compound  symmetry  theory  result  expt.
InSe (indium(II) selenide)  P2_1/c, No. 14  DFT-HSE06  calculated band gap 0.80 eV  InSe (γ, R3m): band gap 1.25 eV (single crystal, 298 K, PL peak energy, exfoliated multilayer flake about 20 nm thick, photoluminescence)
F4 Sb1 Tl1  Cmc2_1, No. 36  r2SCAN+rVV10  volume 19.8 Å³ per atom  F4 Sb1 Tl1 (P21/c): volume 18.04 Å³/atom (diffraction)
ilmenite-type potassium metaantimonate  -  DFT-HSE06  calculated least direct gap 4.90 eV; density 4.49 g/cm³; energy above competing phases -87 meV/atom  -
F8 Ge1 Pd1  C2, No. 5  DFT-r2SCAN  energy to give off F2 1.87 eV per molecule; mass that the first step gives off as F2 11.5 %  -
Cr2 Ni1 S4  I4_1md, No. 109  DFT-r2SCAN  formation energy -0.90 eV per atom  -
Ca1 Eu1 H1 N1  R-3m, No. 166  BEEF-vdW  volume 17.2 Å³ per atom  -
La2Rh2Pb  P4/mbm  DFT-r2SCAN  magnetic moment 0.00 μB per atom  -
Cs2 F6 In1 Li1  P-3m1, No. 164  DFT-r2SCAN  formation energy -2.98 eV per atom  -